Computed values

As measured, NaMnF3 (Pnma) has a volume of 12.76 Å³/atom (diffraction). We ran DFT (PBEsol) on NaMnF3 in Pm-3m and found that its cell volume per atom is 13.9 Å³/atom.

We ran r2SCAN meta-GGA on cubic SrB6 in Pm-3m and found that its cell volume per atom is 10.5 Å³/atom.

We ran optB88-vdW on TiTaNbC3 in P-3m1 (P-3m1 order with 0% unlike pairs) and found that its cell volume per atom is 10.9 Å³/atom.

When trigonal MgZnO2 in P3m1 is calculated with rigid-ion Morse (force field), the cell volume per atom is 9.3 Å³/atom.